Relaxed structures from a DFT study of Nb on Pb's site in PbZrO3 (Pbam)

They can include metastable forms and reference structures, such as a clean host or a free molecule. Learned potentials proposed many of the starting structures, and made any amorphous part.

A periodic cell (NbO48Pb15Zr16, charge -4, atomic moments summing to 0.8 μB), relaxed in r2SCAN with forces of up to 0.11 eV/Å left:
80
Lattice="-5.9157 0 8.2202 5.9157 0 8.2202 0 11.8259 0" pbc="T T T"
O 0.122 2.868 1.982
Zr 1.416 4.418 2.029
O -0.304 9.102 1.95
O 0.106 6.035 2.092
Zr -1.465 7.384 2.1
O 0.082 0.032 2.448
Pb 1.131 1.502 4.044
Pb 1.79 7.505 4.03
Pb -1.163 10.29 3.964
O -1.356 1.706 4.125
O 1.567 4.155 4.128
Pb -1.736 4.383 4.082
O -1.429 7.748 4.132
O 1.233 9.967 4.125
O -2.862 5.783 5.71
O 0.09 0.069 5.91
O 3.137 5.726 5.918
O 3.005 11.731 6.031
Zr 4.393 1.445 6.142
Zr -1.559 1.428 6.203
Zr -4.426 4.388 6.152
Zr 1.413 4.47 6.156
O 0.115 6.04 6.19
Zr -1.44 7.398 6.157
Zr 4.456 7.375 6.2
O 2.713 8.646 6.223
Zr -4.405 10.221 6.177
Zr 1.517 10.351 6.161
O -3.257 8.54 6.276
O -0.247 9.043 6.443
O -2.911 11.632 6.36
Nb -4.403 1.454 6.542
O 0.053 2.937 6.482
O 2.957 2.926 6.496
O -2.883 2.981 6.859
Pb 1.233 1.564 8.112
Pb 4.191 4.391 8.067
O 4.622 1.043 8.195
O -1.163 1.083 8.245
O -4.165 4.873 8.233
O 1.792 4.858 8.234
O -1.86 7.172 8.216
Pb -4.351 7.284 8.16
Pb 4.687 10.371 8.195
O 1.243 10.577 8.236
O 4.083 7.145 8.264
Pb 1.621 7.352 8.268
O -4.711 10.441 8.264
Pb -1.175 10.378 8.279
Pb -1.671 4.339 8.366
O 3.207 3.089 9.733
O 0.028 3 9.863
Zr 4.477 1.475 10.133
O -2.802 3.065 10.075
O 0.149 6.07 10.117
O -0.225 9.031 10.148
Zr -1.432 7.356 10.229
O 2.703 8.65 10.153
Zr -1.487 1.455 10.31
Zr 1.481 4.399 10.302
O -3.161 8.711 10.345
Zr -4.366 10.389 10.251
Zr 1.601 10.371 10.307
O 3.202 11.6 10.334
O -0.041 11.748 10.502
O -2.905 11.778 10.475
O -2.857 5.83 10.6
O 3.024 5.823 10.752
Pb 1.891 1.984 12.133
Pb -1.103 10.325 12.164
O -1.414 1.79 12.339
Pb -1.713 4.432 12.288
O 0.826 4.738 12.336
O -1.473 7.546 12.344
O 1.293 10.067 12.346
Pb 1.516 7.106 12.409
O 0.055 11.804 14.266
O 0.221 6.171 14.538
O -0.241 9.01 14.605
O -0.028 2.991 14.758

A periodic cell (NbO48Pb15Zr16, charge -4, atomic moments summing to 2.2 μB), relaxed in r2SCAN with forces of up to 0.27 eV/Å left:
80
Lattice="-5.9157 0 8.2202 5.9157 0 8.2202 0 11.8259 0" pbc="T T T"
O -0.305 9.108 1.936
O 0.125 2.858 2.01
Zr 1.414 4.418 2.03
O 0.143 6.067 2.038
Zr -1.457 7.385 2.097
O 0.072 0.033 2.434
Pb -1.175 10.277 3.949
Pb 1.159 1.503 3.975
Pb 1.793 7.505 4.03
O -1.403 1.683 4.131
O 1.591 4.16 4.127
Pb -1.789 4.343 4.116
O -1.392 7.741 4.13
O 1.22 9.961 4.12
O -2.872 5.812 5.755
O 0.078 0.066 5.887
O 3.13 5.735 5.921
O 2.978 11.747 6.001
Zr 4.35 1.449 6.132
Zr -1.485 1.42 6.205
Zr 1.414 4.475 6.157
O 0.142 6.061 6.223
Zr -1.43 7.399 6.153
O 2.737 8.668 6.205
Zr -4.391 10.214 6.16
Zr 1.511 10.336 6.159
O -3.209 8.591 6.255
O -2.913 11.688 6.378
O 0.062 2.926 6.474
O 2.967 2.947 6.489
O -0.237 9.049 6.452
Nb -4.43 1.447 6.572
O -2.866 2.951 6.836
Pb 4.205 4.379 8.068
Pb 4.719 10.416 8.137
O 4.55 1.079 8.207
Pb 1.252 1.581 8.177
O 1.792 4.838 8.243
O -4.152 4.855 8.227
O -1.846 7.188 8.214
Pb -4.344 7.251 8.163
O 1.245 10.597 8.232
O -1.125 1.082 8.252
O 4.085 7.152 8.263
Pb 1.616 7.31 8.274
O -4.688 10.446 8.255
Pb -1.183 10.375 8.275
Pb -1.701 4.326 8.36
O 3.203 3.101 9.769
O 0.021 3.01 9.856
O -2.817 3.05 10.074
O 0.181 6.097 10.128
Zr 4.452 1.472 10.156
Zr -1.427 7.35 10.229
O 2.693 8.639 10.187
O -0.229 9.033 10.151
Zr -4.373 10.383 10.242
Zr -1.49 1.455 10.305
Zr 1.499 4.392 10.331
O -3.164 8.706 10.346
Zr 1.595 10.361 10.293
O 3.177 11.606 10.345
O -2.917 11.786 10.481
O -0.036 11.755 10.508
O -2.842 5.817 10.585
O 3.024 5.839 10.758
Pb 1.837 1.94 12.149
Pb -1.105 10.325 12.159
O -1.399 1.783 12.335
Pb -1.734 4.432 12.296
O 0.794 4.734 12.337
O -1.461 7.53 12.341
O 1.283 10.09 12.345
Pb 1.512 7.112 12.354
Zr 1.498 4.394 14.334
Zr -1.453 7.369 14.42
O -0.002 11.787 14.355
O 0.211 6.137 14.54
O -0.204 8.988 14.583
O -0.03 2.986 14.778

A periodic cell (NbO48Pb15Zr16, charge +3), relaxed in r2SCAN with forces of up to 0.12 eV/Å left:
80
Lattice="-5.9157 0 8.2202 5.9157 0 8.2202 0 11.8259 0" pbc="T T T"
O -0.111 8.983 1.859
O 0.33 2.588 1.956
Zr -1.419 7.361 2.028
Zr 1.437 10.31 2.107
O -0.091 5.764 2.302
O -0.075 0.051 2.535
Nb 0.919 1.47 3.679
O -1.172 1.903 4.03
Pb -1.753 4.501 3.993
O 1.465 3.309 4.143
O -1.648 7.745 4.096
O 1.326 9.952 4.125
Pb 1.736 7.343 4.196
Pb -1.261 10.166 4.182
O 0.578 0.553 5.343
O 2.969 5.801 5.702
O -2.926 5.894 5.836
O 0.082 5.933 5.891
O -2.647 11.672 5.978
Zr 4.392 1.488 6.145
Zr -1.468 1.561 6.126
Zr 1.621 10.377 6.113
O 3.254 11.595 6.134
Zr 1.455 4.348 6.16
Zr -1.38 7.351 6.169
Zr -4.28 10.428 6.175
O -2.848 2.975 6.33
O -3.178 8.678 6.346
O -0.289 9.162 6.272
O 2.738 8.708 6.396
O 3.059 2.979 6.509
O -0.005 3 6.668
Pb -4.675 1.537 8.107
Pb 4.672 10.342 8.097
O 1.117 10.711 8.128
O -1.26 1.079 8.203
O 4.771 1.166 8.226
Pb -1.656 4.373 8.157
Pb 4.171 4.404 8.162
O -4.271 4.687 8.242
O 1.749 4.77 8.185
O 4.163 7.023 8.202
O -1.768 7.082 8.215
Pb -4.139 7.518 8.175
Pb -1.242 10.308 8.249
Pb 1.205 1.526 8.253
Pb 1.744 7.473 8.281
O -4.616 10.717 8.257
O -2.682 3.184 10
O 2.85 8.815 9.969
O -3.073 8.86 10.03
O -0.072 8.858 10.002
O 0.178 2.772 10.059
O 3.171 3.161 10.06
Zr 4.26 1.45 10.192
Zr -4.444 4.407 10.229
Zr 1.48 10.347 10.25
O 2.808 0.09 10.325
Zr -1.539 1.514 10.296
Zr 1.418 4.482 10.251
Zr -1.454 7.421 10.291
O -0.161 5.788 10.441
O -0.202 11.696 10.527
O 2.885 5.979 10.603
O -3.067 5.873 10.769
O -3.488 0.57 10.99
Pb -1.546 4.556 12.238
Pb 1.163 1.568 12.32
O -1.224 1.803 12.334
O 1.546 4.09 12.303
O -1.629 7.742 12.332
O 1.389 10.056 12.32
Pb 1.783 7.441 12.415
Pb -1.109 10.341 12.478
O 0.159 0.067 14.103
O 0.006 5.929 14.161
Zr 1.436 4.461 14.361
Zr -1.425 7.374 14.367
O 0.143 2.86 14.596
O -0.19 9.035 14.574

A periodic cell (NbO48Pb15Zr16, charge +1, atomic moments summing to 1.6 μB), relaxed in r2SCAN with forces of up to 0.23 eV/Å left:
80
Lattice="-5.9157 0 8.2202 5.9157 0 8.2202 0 11.8259 0" pbc="T T T"
O -0.253 9.099 1.904
Zr -1.412 7.396 2.047
O 0.171 2.806 2.054
Zr 1.461 4.449 2.077
O 0.037 5.931 2.255
O 0.178 0.222 2.639
O -1.534 1.768 4.106
Nb 0.588 1.867 4.106
O 1.617 3.723 4.106
Pb -1.807 4.542 4.106
Pb 1.771 7.471 4.107
O -1.664 7.717 4.108
O 1.382 9.945 4.107
Pb -1.132 10.353 4.107
O 0.177 0.222 5.577
O 2.983 5.829 5.712
O -2.912 5.849 5.825
O 0.039 5.932 5.957
Zr 1.46 4.448 6.136
Zr 1.539 10.433 6.119
O -2.841 11.694 6.124
O 3.12 11.71 6.134
Zr -1.564 1.444 6.203
Zr 4.4 1.481 6.153
O 0.168 2.808 6.157
Zr -1.411 7.395 6.168
Zr -4.389 10.352 6.178
O -0.254 9.099 6.311
O -3.197 8.665 6.383
O 2.712 8.706 6.376
O -2.835 3.009 6.478
O 3.122 3.035 6.508
O -1.109 1.12 8.201
O 4.807 1.116 8.234
Pb -4.662 1.522 8.224
Pb 1.255 1.519 8.211
Pb -1.778 4.381 8.204
Pb 4.138 4.381 8.225
O -4.182 4.77 8.248
O 1.731 4.767 8.185
O -1.79 7.072 8.227
O 4.126 7.073 8.208
Pb -4.184 7.469 8.226
Pb 1.73 7.469 8.21
Pb 4.643 10.321 8.165
O -4.771 10.689 8.245
O 1.143 10.691 8.187
Pb -1.271 10.322 8.27
O -2.792 3.038 9.925
O 0.178 2.829 10.017
O 3.085 3.013 9.956
O 2.722 8.669 10.047
O -3.202 8.707 10.061
O -0.198 8.998 10.064
Zr 4.351 1.444 10.23
Zr -1.516 1.48 10.282
Zr 1.418 4.456 10.268
Zr -1.446 7.395 10.284
Zr -4.378 10.431 10.315
Zr 1.527 10.351 10.256
O -2.797 11.71 10.299
O 3.069 11.699 10.31
O -0.038 5.891 10.461
O 0.082 0.028 10.643
O 2.999 5.853 10.61
O -2.935 5.831 10.724
Pb 1.17 1.473 12.324
O -1.305 1.808 12.327
O 1.595 4.073 12.327
Pb -1.634 4.539 12.327
Pb 1.811 7.456 12.331
O -1.645 7.763 12.328
O 1.382 9.986 12.327
Pb -1.139 10.396 12.328
O 0.084 0.029 14.011
O -0.034 5.896 14.194
Zr 1.417 4.455 14.384
Zr -1.445 7.396 14.37
O 0.174 2.834 14.643
O -0.2 9.001 14.589

A periodic cell (NbO48Pb15Zr16, charge -1), relaxed in r2SCAN with forces of up to 0.23 eV/Å left:
80
Lattice="-5.9157 0 8.2202 5.9157 0 8.2202 0 11.8259 0" pbc="T T T"
O 0.305 2.715 1.902
O -0.193 9.03 1.893
Zr 1.473 4.438 2.066
Zr -1.424 7.41 2.08
O -0.113 5.783 2.283
O 0.149 0.175 2.656
O -1.763 1.299 4.11
Nb 0.359 1.967 4.091
O 1.543 3.73 4.1
Pb -1.565 4.343 4.089
Pb 1.791 7.45 4.133
O -1.781 7.698 4.105
O 1.506 9.95 4.107
Pb -1.224 10.615 4.112
O 0.149 0.178 5.568
O 2.886 5.905 5.728
O -0.088 5.806 5.922
O -3.208 6.146 6.027
Zr 1.474 4.428 6.14
Zr -1.423 7.402 6.13
Zr 1.548 10.411 6.11
Zr -1.54 1.524 6.169
Zr 4.415 1.484 6.167
Zr -4.37 10.379 6.195
O 3.094 11.751 6.152
O 0.271 2.727 6.29
O -2.749 3.166 6.28
O -0.206 9.039 6.316
O -2.851 11.711 6.267
O 3.209 3.114 6.42
O 2.775 8.749 6.416
O -3.07 8.821 6.535
Pb -4.159 7.419 8.084
O -1.086 1.148 8.215
O 4.833 1.122 8.222
Pb -4.654 1.483 8.231
Pb 1.267 1.488 8.186
Pb -1.703 4.464 8.244
Pb 4.214 4.46 8.16
O 1.73 4.685 8.174
O -1.75 7.012 8.215
O 4.162 7.021 8.221
Pb -1.31 10.332 8.188
Pb 4.608 10.35 8.238
O 1.11 10.734 8.171
O -4.159 4.694 8.26
Pb 1.752 7.431 8.349
O -4.81 10.735 8.259
O 2.853 8.829 9.903
O 0.26 2.767 10.044
O -2.667 3.156 10.042
O -3.119 8.77 9.998
O -0.102 8.91 10.072
O 3.191 3.188 10.162
Zr 1.545 10.38 10.236
O 3.032 11.747 10.173
Zr -1.509 1.479 10.264
Zr 4.388 1.531 10.268
Zr 1.43 4.468 10.274
Zr -1.47 7.416 10.269
Zr -4.37 10.406 10.323
O -2.846 11.773 10.276
O -0.203 5.767 10.354
O 2.693 6.155 10.406
O 0.042 0.003 10.678
O -3.046 5.922 10.719
Pb 1.158 1.535 12.294
O -1.269 1.842 12.328
O 1.303 4.218 12.326
Pb -1.597 4.468 12.285
Pb 1.777 7.356 12.331
O -1.661 7.74 12.328
O 1.454 10.03 12.327
Pb -1.098 10.397 12.343
O 0.061 0.016 13.979
O -0.174 5.798 14.32
Zr 1.426 4.464 14.369
Zr -1.461 7.41 14.388
O 0.22 2.803 14.649
O -0.121 8.935 14.572

A periodic cell (NbO48Pb15Zr16, charge -3, atomic moments summing to 1.5 μB), relaxed in r2SCAN with forces of up to 0.35 eV/Å left:
80
Lattice="-5.9157 0 8.2202 5.9157 0 8.2202 0 11.8259 0" pbc="T T T"
O -0.069 8.848 1.794
O 0.307 2.649 1.861
Zr 1.448 4.412 2.115
Zr -1.416 7.394 2.075
O -0.208 11.575 2.157
O -0.089 5.817 2.292
O -1.483 1.219 4.104
Nb 0.348 2.499 4.107
O 1.95 3.996 4.105
Pb -1.493 4.559 4.137
Pb 1.878 7.431 4.066
O -1.769 7.754 4.105
O 1.266 10.093 4.109
Pb -1.218 10.566 4.1
O 2.871 5.975 5.816
O -0.118 5.798 5.954
O 2.888 0.065 6.055
Zr 4.348 1.455 6.147
Zr 1.443 4.416 6.094
O -3.277 6.215 6.061
Zr -1.42 7.407 6.138
Zr 1.55 10.361 6.142
O -0.244 11.548 6.059
O -3.102 0.126 6.191
Zr -1.489 1.519 6.158
Zr -4.379 10.373 6.172
O -2.729 3.177 6.338
O 2.869 8.803 6.335
O 0.328 2.631 6.362
O 3.246 3.162 6.407
O -0.046 8.826 6.424
O -2.95 8.936 6.495
Pb -1.226 10.408 7.977
Pb -4.626 1.474 8.144
Pb 4.182 4.44 8.148
Pb -4.164 7.409 8.075
O 4.751 1.182 8.165
O 1.749 4.708 8.171
O 4.174 7.03 8.223
O -1.747 7.053 8.206
O -4.71 10.674 8.222
O 1.19 10.67 8.209
O -1.174 1.162 8.261
Pb 1.275 1.464 8.286
Pb -1.737 4.433 8.295
O -4.191 4.709 8.255
Pb 1.776 7.369 8.326
Pb 4.691 10.42 8.476
O 2.933 8.888 9.935
O 0.222 2.78 10.041
O -2.719 3.121 9.985
O 3.156 3.144 10.099
O -3.083 8.776 10.147
O -0.054 8.895 10.13
O 2.883 0.063 10.205
Zr -1.422 7.394 10.235
Zr 1.554 10.368 10.247
Zr -1.552 1.475 10.284
Zr 4.425 1.525 10.272
Zr 1.436 4.443 10.273
O -0.145 5.785 10.284
Zr -4.361 10.375 10.292
O -2.96 0.013 10.412
O 2.685 6.169 10.377
O -3.021 5.958 10.609
O -0.026 11.794 10.689
O -1.269 1.891 12.326
O 1.368 4.23 12.327
Pb 1.751 7.373 12.308
O -1.6 7.645 12.327
O 1.435 10.015 12.322
Pb -1.105 10.335 12.251
Pb 1.142 1.525 12.377
Pb -1.625 4.494 12.373
O -0.067 11.765 13.951
Zr 1.436 4.457 14.384
O -0.197 5.734 14.358
Zr -1.428 7.411 14.405
O 0.278 2.733 14.566
O 0.02 8.819 14.565

A periodic cell (NbO48Pb15Zr16, charge -2, atomic moments summing to 0.8 μB), relaxed in r2SCAN with forces of up to 0.10 eV/Å left:
80
Lattice="-5.9157 0 8.2202 5.9157 0 8.2202 0 11.8259 0" pbc="T T T"
O -0.066 8.843 1.804
O 0.312 2.66 1.872
Zr 1.458 4.421 2.057
Zr -1.413 7.381 2.073
O -0.198 11.593 2.195
O -0.129 5.763 2.302
O -1.502 1.384 4.101
Nb 0.391 2.426 4.111
O 1.729 4.014 4.107
Pb -1.554 4.555 4.135
Pb 1.854 7.405 4.072
O -1.743 7.738 4.106
O 1.26 10.061 4.108
Pb -1.184 10.515 4.098
O 2.853 5.967 5.804
O -0.158 5.746 5.933
O 2.907 0.054 6.043
O -3.269 6.208 6.033
O -0.229 11.574 6.019
Zr 4.357 1.458 6.138
Zr -1.418 7.396 6.142
Zr 1.56 10.364 6.139
O -3.092 0.127 6.186
Zr -1.479 1.521 6.175
Zr 1.448 4.425 6.154
Zr -4.379 10.378 6.171
O -2.702 3.199 6.307
O 0.331 2.646 6.357
O 3.241 3.171 6.372
O -0.047 8.828 6.412
O 2.871 8.802 6.354
O -2.949 8.932 6.495
Pb -1.215 10.405 7.99
Pb -4.622 1.457 8.141
Pb -4.153 7.437 8.069
O 4.754 1.173 8.159
Pb 4.206 4.449 8.16
O -4.187 4.721 8.238
O 1.755 4.723 8.187
O -1.742 7.03 8.206
O 4.177 7.014 8.224
O -4.715 10.679 8.228
O 1.187 10.672 8.203
O -1.174 1.155 8.265
Pb 1.282 1.449 8.294
Pb -1.705 4.443 8.29
Pb 1.779 7.41 8.351
Pb 4.7 10.407 8.463
O 2.943 8.895 9.938
O 0.236 2.776 10.028
O -2.718 3.133 10.018
O 3.186 3.168 10.12
O -3.072 8.78 10.114
O -0.038 8.875 10.117
O 2.886 0.071 10.214
Zr -1.429 7.399 10.241
Zr -1.544 1.478 10.294
Zr 4.433 1.522 10.251
Zr 1.439 4.443 10.283
O -0.171 5.762 10.311
Zr -4.349 10.374 10.295
Zr 1.551 10.376 10.251
O -2.95 0.01 10.419
O 2.682 6.174 10.401
O -3.043 5.953 10.616
O -0.024 11.791 10.685
O -1.257 1.897 12.327
O 1.348 4.222 12.327
Pb 1.752 7.375 12.312
O -1.608 7.63 12.327
O 1.444 10.018 12.322
Pb -1.112 10.361 12.263
Pb 1.164 1.524 12.376
Pb -1.625 4.516 12.382
O -0.059 11.766 13.953
O -0.219 5.716 14.321
Zr 1.44 4.457 14.373
Zr -1.434 7.416 14.405
O 0.286 2.733 14.577
O 0.021 8.812 14.571

A periodic cell (NbO48Pb15Zr16, charge -2, atomic moments summing to 2.3 μB), relaxed in r2SCAN:
80
Lattice="-5.9157 0 8.2202 5.9157 0 8.2202 0 11.8259 0" pbc="T T T"
O -0.056 8.828 1.771
O 0.335 2.625 1.939
Zr 1.469 4.455 2.083
Zr -1.421 7.386 2.079
O -0.23 11.556 2.125
O -0.112 5.791 2.28
O -1.384 1.224 4.104
Nb 0.407 2.474 4.11
O 1.917 3.966 4.106
Pb -1.5 4.557 4.126
Pb 1.873 7.461 4.082
O -1.758 7.745 4.106
O 1.253 10.113 4.107
Pb -1.193 10.569 4.103
O 2.851 5.98 5.807
O -0.132 5.78 5.951
O 2.886 0.077 6.069
Zr 4.351 1.466 6.147
Zr 1.463 4.46 6.128
O -3.277 6.21 6.06
Zr -1.425 7.396 6.136
Zr 1.553 10.373 6.147
O -0.253 11.544 6.086
O -3.115 0.15 6.16
Zr -1.536 1.488 6.192
Zr -4.393 10.369 6.169
O 0.346 2.619 6.289
O -2.714 3.173 6.298
O 2.869 8.808 6.315
O 3.264 3.185 6.397
O -0.044 8.818 6.44
O -2.948 8.947 6.494
Pb -1.203 10.355 7.999
Pb -4.161 7.428 8.074
O -1.188 1.202 8.241
O 4.739 1.229 8.185
Pb -4.633 1.476 8.187
Pb 1.272 1.463 8.248
Pb 4.218 4.453 8.157
O 1.738 4.682 8.171
O -1.754 7.044 8.206
O 4.164 7.029 8.223
O -4.701 10.68 8.215
O 1.204 10.672 8.216
Pb -1.694 4.442 8.288
O -4.204 4.677 8.254
Pb 1.768 7.406 8.354
Pb 4.711 10.363 8.455
O 2.951 8.919 9.938
O 0.236 2.768 10.034
O -2.693 3.15 9.999
O 3.18 3.152 10.136
O -3.067 8.792 10.142
O -0.023 8.859 10.088
O 2.852 0.105 10.24
Zr 4.381 1.495 10.239
Zr -1.424 7.393 10.24
Zr -1.55 1.483 10.287
Zr 1.44 4.438 10.281
O -0.173 5.754 10.263
Zr -4.357 10.383 10.285
Zr 1.535 10.372 10.257
O -2.981 0.042 10.39
O 2.665 6.184 10.372
O -3.051 5.969 10.613
O -0.051 11.781 10.681
O -1.275 1.894 12.327
O 1.339 4.236 12.326
Pb 1.757 7.352 12.314
O -1.585 7.635 12.326
O 1.408 10.005 12.323
Pb -1.134 10.372 12.277
Pb 1.14 1.537 12.378
Pb -1.631 4.458 12.368
O -0.079 11.762 13.957
Zr 1.442 4.453 14.374
O -0.21 5.718 14.376
Zr -1.429 7.405 14.406
O 0.283 2.727 14.569
O 0.021 8.812 14.591

A periodic cell (NbO48Pb15Zr16, atomic moments summing to 0.7 μB), relaxed in r2SCAN with forces of up to 0.12 eV/Å left:
80
Lattice="-5.9157 0 8.2202 5.9157 0 8.2202 0 11.8259 0" pbc="T T T"
O 0.183 2.806 1.901
O -0.249 9.096 1.914
Zr -1.405 7.404 2.048
Zr 1.459 4.429 2.074
O 0.024 5.916 2.245
O 0.194 0.206 2.646
O -1.743 1.539 4.107
Nb 0.419 1.899 4.107
O 1.492 3.751 4.106
Pb -1.823 4.553 4.108
Pb 1.772 7.452 4.106
O -1.673 7.722 4.107
O 1.405 9.931 4.107
Pb -1.172 10.405 4.111
O 0.191 0.204 5.571
O 2.982 5.824 5.706
O -2.924 5.873 5.804
O 0.023 5.916 5.967
Zr 1.458 4.428 6.139
Zr 1.542 10.428 6.109
O 3.132 11.698 6.113
Zr -1.533 1.477 6.17
Zr 4.4 1.477 6.152
Zr -1.405 7.405 6.166
Zr -4.366 10.363 6.193
O -2.797 11.634 6.218
O 0.18 2.808 6.311
O -0.251 9.098 6.299
O -2.809 3.06 6.437
O -3.194 8.653 6.397
O 2.711 8.691 6.379
O 3.128 3.041 6.496
O -1.096 1.081 8.226
O 4.82 1.079 8.21
Pb -4.673 1.52 8.214
Pb 1.243 1.518 8.22
Pb -1.76 4.384 8.204
Pb 4.154 4.383 8.226
O -4.161 4.798 8.235
O 1.752 4.795 8.198
O -1.786 7.059 8.225
O 4.129 7.059 8.209
Pb -4.187 7.472 8.225
Pb 1.729 7.471 8.211
Pb -1.292 10.377 8.239
Pb 4.624 10.372 8.196
O 1.136 10.677 8.172
O -4.777 10.675 8.26
O -2.785 3.044 9.938
O 0.176 2.84 10.017
O 3.108 3.059 9.995
O 2.725 8.658 10.032
O -3.204 8.69 10.059
O -0.186 8.994 10.106
Zr 1.55 10.362 10.241
O 3.113 11.642 10.214
Zr -1.517 1.478 10.283
Zr 4.383 1.478 10.264
Zr 1.42 4.462 10.266
Zr -1.442 7.414 10.278
Zr -4.375 10.427 10.325
O -2.784 11.696 10.321
O -0.047 5.89 10.471
O 0.104 0.035 10.642
O 2.988 5.875 10.629
O -2.936 5.826 10.73
Pb 1.199 1.494 12.324
O -1.29 1.8 12.328
O 1.583 4.082 12.328
Pb -1.593 4.576 12.325
Pb 1.808 7.48 12.331
O -1.666 7.752 12.328
O 1.445 10.025 12.326
Pb -1.106 10.382 12.326
O 0.106 0.036 14.013
O -0.043 5.895 14.184
Zr 1.42 4.462 14.388
Zr -1.443 7.413 14.377
O -0.188 8.996 14.55
O 0.174 2.844 14.643

A periodic cell (NbO48Pb15Zr16, charge +2, atomic moments summing to 0.8 μB), relaxed in r2SCAN with forces of up to 0.18 eV/Å left:
80
Lattice="-5.9157 0 8.2202 5.9157 0 8.2202 0 11.8259 0" pbc="T T T"
O 0.142 2.807 1.909
O -0.259 9.118 1.912
Zr -1.406 7.398 2.028
Zr 1.447 4.423 2.055
O 0.029 5.923 2.277
O 0.259 0.297 2.712
Nb 0.566 1.745 4.107
O -1.393 1.945 4.106
O 1.421 3.562 4.106
Pb -1.781 4.646 4.108
Pb 1.757 7.41 4.106
O -1.66 7.715 4.108
O 1.364 9.944 4.107
Pb -1.156 10.23 4.109
O 0.254 0.293 5.502
O 2.959 5.808 5.687
O -2.927 5.872 5.841
O 0.027 5.92 5.935
Zr 4.394 1.482 6.146
Zr 1.571 10.394 6.119
O -2.808 11.706 6.05
O 3.119 11.706 6.069
Zr -1.587 1.485 6.246
Zr 1.449 4.423 6.158
Zr -1.407 7.397 6.188
Zr -4.366 10.371 6.178
O 0.145 2.804 6.298
O -0.26 9.117 6.302
O -3.18 8.677 6.381
O 2.724 8.704 6.39
O -2.864 3 6.497
O 3.094 3.018 6.495
O -1.139 1.084 8.202
O 4.777 1.08 8.233
Pb -4.67 1.558 8.227
Pb 1.248 1.558 8.207
Pb -1.765 4.392 8.242
Pb 4.151 4.391 8.187
O -4.197 4.782 8.249
O 1.715 4.778 8.185
O -1.784 7.059 8.232
O 4.132 7.061 8.203
Pb -4.184 7.468 8.2
Pb 1.731 7.468 8.237
Pb 4.668 10.319 8.152
O 1.159 10.679 8.18
Pb -1.248 10.32 8.287
O -4.755 10.677 8.253
O -2.821 3.021 9.939
O 3.051 3.001 9.934
O 0.153 2.845 9.995
O -3.193 8.703 10.049
O 2.739 8.681 10.049
O -0.182 8.988 10.075
Zr 4.328 1.486 10.187
Zr -1.523 1.482 10.289
Zr 1.417 4.453 10.274
Zr -1.448 7.405 10.292
Zr -4.345 10.394 10.315
Zr 1.55 10.37 10.257
O -2.794 11.704 10.366
O 3.106 11.709 10.384
O -0.066 5.872 10.482
O 0.095 0.036 10.634
O 2.988 5.875 10.593
O -2.959 5.809 10.748
Pb 1.171 1.46 12.326
O -1.289 1.804 12.327
O 1.582 4.081 12.327
Pb -1.545 4.587 12.327
Pb 1.796 7.489 12.332
O -1.655 7.745 12.327
O 1.406 9.995 12.327
Pb -1.132 10.4 12.327
O 0.095 0.035 14.02
O -0.062 5.875 14.173
Zr 1.417 4.451 14.379
Zr -1.448 7.405 14.362
O -0.184 8.989 14.579
O 0.151 2.847 14.666

A periodic cell (NbO48Pb15Zr16, charge -5), relaxed in r2SCAN with forces of up to 0.23 eV/Å left:
80
Lattice="-5.9157 0 8.2202 5.9157 0 8.2202 0 11.8259 0" pbc="T T T"
O 0.325 2.639 1.848
O -0.134 8.928 1.793
O 0.128 6.06 2.019
Zr -1.421 7.384 2.04
O -0.193 11.606 2.123
Zr 1.395 4.449 2.168
O -1.395 1.158 4.1
Nb 0.283 2.602 4.112
O 2.039 3.909 4.106
Pb 1.888 7.492 4.089
O -1.734 7.783 4.091
O 1.23 10.093 4.101
Pb -1.236 10.557 4.088
Pb -1.387 4.552 4.261
O 2.97 5.894 5.771
O 2.906 0.022 6.057
O -3.074 0.102 6.144
Zr -1.479 1.565 6.14
Zr 1.426 4.424 6.064
O -3.319 6.257 6.09
Zr -1.425 7.322 6.101
Zr 1.522 10.36 6.14
O -0.237 11.561 6.077
Zr 4.342 1.449 6.16
O 2.776 8.721 6.212
Zr -4.36 10.355 6.178
O 0.207 6.09 6.338
O 0.409 2.567 6.386
O -2.941 8.947 6.411
O -0.116 8.864 6.419
O 3.216 3.131 6.453
O -2.895 3.022 6.585
Pb -1.262 10.373 7.891
Pb -4.583 1.53 8.127
Pb 4.162 4.417 8.13
Pb -4.227 7.292 8.101
O 4.72 1.178 8.17
O 1.787 4.759 8.175
O -1.808 7.114 8.213
O 4.11 7.092 8.196
Pb 1.63 7.238 8.16
O -4.698 10.631 8.212
O 1.214 10.602 8.202
O -1.195 1.181 8.259
Pb 1.288 1.489 8.326
O -4.177 4.772 8.269
Pb -1.787 4.38 8.361
Pb 4.682 10.462 8.509
O 2.994 2.99 9.896
O -2.781 3.066 9.948
O 0.144 2.859 10.013
O 2.898 8.864 10.055
O 2.917 0.018 10.246
O -0.042 5.88 10.216
Zr -1.432 7.385 10.224
O -3.144 8.726 10.237
O -0.14 8.969 10.176
Zr 1.558 10.344 10.221
Zr -1.564 1.457 10.272
Zr 4.418 1.565 10.287
Zr 1.469 4.439 10.286
Zr -4.383 10.369 10.278
O 2.785 6.081 10.416
O -2.955 11.809 10.4
O -2.911 5.866 10.638
O 0.013 0.025 10.692
Pb 1.812 7.397 12.246
O -1.287 1.884 12.327
O 1.354 4.254 12.334
O -1.57 7.634 12.321
O 1.383 10.033 12.317
Pb -1.068 10.26 12.253
Pb 1.112 1.439 12.369
Pb -1.62 4.489 12.362
O -0.027 11.823 13.952
Zr 1.458 4.447 14.373
O -0.15 5.773 14.43
Zr -1.423 7.394 14.405
O -0.051 8.884 14.507
O 0.206 2.803 14.611
